DFT results

| formula | space group | case | functional | remark | result | lab value |
|---|---|---|---|---|---|---|
| CrAl | Fd3̄m | Fe atom occupying a Cr lattice site (Fe_{Cr}), 1 in every 16 substituted | PBEsol | doubtful | M_tot per cell 2.002 μB; largest local magnetic moment (spin contribution) 1.184 μB | - |
| ordered GaTe₀.₅Se₀.₅ | P6₃mc | two-dimensional crystal, 2 ML | r²SCAN | - | directionally averaged hole effective mass (harmonic mean) 0.205 m_0 | - |
| Pd4AgSn | C2/m | (100) surface, 8.4 Å film | HSE06 | doubtful: it includes the strain energy of another functional's geometry | specific surface energy 1.3 J m-2 | - |
| ScRuCo2C | P4/mmm | - | WC | - | net magnetization 0.2 μB per atom | - |
| Ba2OFAt | C2/m | K substituting for Ba (5-fold site), 1 in 12 | r²SCAN | - | substitutional energy 4.0 eV | - |
| RuOsTe₄ | P2/m | (110) surface, 12.8 Å thin film | SG4 | doubtful: it includes the strain energy of another functional's geometry | specific surface energy 0.9 J m-2 | - |
| TlCoBiCl₆ | P312 | (112̄0) surface, 6.7 Å thin film | HSE06 | - | theoretical band gap Eg 4.1 eV | - |
| Heusler NbRu₂Al | - | Ag atom occupying a Nb lattice site (Ag_{Nb}), 1 in every 8 substituted | r²SCAN | - | D(E) averaged from about 0.4 eV below to about 0.4 eV above EF 0.295 states/eV per atom | - |
| MgCdIn₄O₈ | C2/m | neutral missing O atom (v_{O}) (next to 1 Cd, 2 In and 1 Mg), 28-atom host supercell | vdW-DF-cx | - | theoretical maximum bandgap in the neighbourhood of the Fermi energy 0.474 eV; theoretical energy of the lowest unoccupied state relative to the highest occupied state 0.474 eV | - |
| LaHfNO₂ | I2₁2₁2₁ | neutral missing La atom (v_{La}), supercell size: 30 atoms, reference: pure elements | PBEsol | - | E_form 9.3 eV | - |
| YPt₉Ga₂ | P4/mmm | neutral missing Pt atom (v_{Pt}) (site 4 of 4), supercell size: 24 atoms, reference: pure elements | r²SCAN | - | E_form 1.1 eV | - |
| Cd2SnO4 | Pbam | Al substituting for Sn, 1 in 4 | PET-OMat-S (machine-learned potential) | - | substitutional energy -1.3 eV | - |
| YCuBC | P4/nmm | (100) surface, 7.1 Å film | PBEsol | - | vacuum work function 3.6 eV | - |
| Zn₆InGa₈ | R3̄ | neutral missing Ga atom (v_{Ga}) (next to 6 Ga, 1 In and 3 Zn), 30-atom host supercell | HSE06 | - | D(E) averaged from about 0.4 eV below to about 0.4 eV above EF 0.292 states/eV per atom | - |
| Mg₃Rh₃In | R3̄m | - | HSE06 | - | bulk modulus B 113 GPa | - |
| MnRhCoSi | F-43m | - | optPBE-vdW | - | theoretical band gap Eg 0.0 eV | - |
| Cs2Mn3Se4 | Ibam | neutral Mn vacancy (site 1 of 2), 36-atom cell | r²SCAN | not the ground state | theoretical maximum bandgap in the neighbourhood of the Fermi energy 1.186 eV; theoretical energy of the lowest unoccupied state relative to the highest occupied state 0.000 eV | - |
| LaBrI₂ | P2₁/m | (110) surface, 11.6 Å thin film | vdW-DF2 | doubtful: it includes the strain energy of another functional's geometry | specific surface energy 0.2 J m-2 | - |
| Ti₂Ni₃ | Cmcm | - | BEEF-vdW | doubtful: it includes the strain energy of another functional's geometry | E_form -0.4 eV per atom | - |
| Sc3SiC | Pm-3m | Ge substituting for Si, 1 in 8 | HSE06 | - | substitutional energy -0.3 eV | - |
| Zr₃Ir₂NiZnAl₂ | Amm2 | - | PBEsol | without LO-TO splitting | maximum zone-center phonon frequency (no LO-TO splitting) 307 cm⁻¹ | - |
| magnesium silicide (Mg₂Si) | Pnma | - | optB86b-vdW | - | D(E) averaged from about 0.4 eV below to about 0.4 eV above EF 0.214 states/eV per atom | - |
| monoclinic cobalt monogermanide | - | - | HSE06 | - | theoretical band gap Eg 0.0 eV | CoGe (P213): band gap = 0 eV (metallic, no gap) |
| CdPtSi | Pnma | - | OFR2 | - | D(E) averaged from about 0.4 eV below to about 0.4 eV above EF 0.314 states/eV per atom | - |
| Sc₆Te₂Se | C2/m | (010) surface, 7.6 Å thin film | SCAN+rVV10 | doubtful: it includes the strain energy of another functional's geometry | specific surface energy 1.3 J m-2 | - |
| sodium hexachlorozirconate (Na₂ZrCl₆) | R3̄ | two-dimensional crystal, 3 ML | HSEsol | - | theoretical direct gap Eg,dir 5.040 eV; directionally averaged hole effective mass (harmonic mean) 6.922 m_0 | - |
| Rh2Pt7 | P-31m | Ni substituting for Pt (next to 6 Pt and 6 Rh), 1 in 21 | TM | doubtful | D(E) averaged from about 0.4 eV below to about 0.4 eV above EF 1.619 states/eV per atom; M_tot per cell 0.011 μB | - |
| Sc₃Ir₂Co | P3̄m1 | - | PBEsol | without LO-TO splitting | maximum zone-center phonon frequency (no LO-TO splitting) 288 cm⁻¹ | - |
| Mg₄Y₅Ag | P4/mmm | neutral missing Y atom (v_{Y}) (site 2 of 3), supercell size: 40 atoms, reference: pure elements | PBEsol | - | E_form 1.7 eV | - |
| Co₂NiCu | R3m | (112̄0) surface, 6.2 Å thin film | PBEsol | - | D(E) averaged from about 0.2 eV below to about 0.2 eV above EF 1.044 states/eV per atom; spin polarization around the Fermi energy -65.71 %; largest local magnetic moment (spin contribution) 1.889 μB | - |
| La3YSb4 | Cmmm | - | MVS | - | theoretical band gap Eg 0.0 eV | - |
| TiTaCo₂Al₄ | P4mm | - | PBEsol | - | volume per atom 14 A^3/atom | - |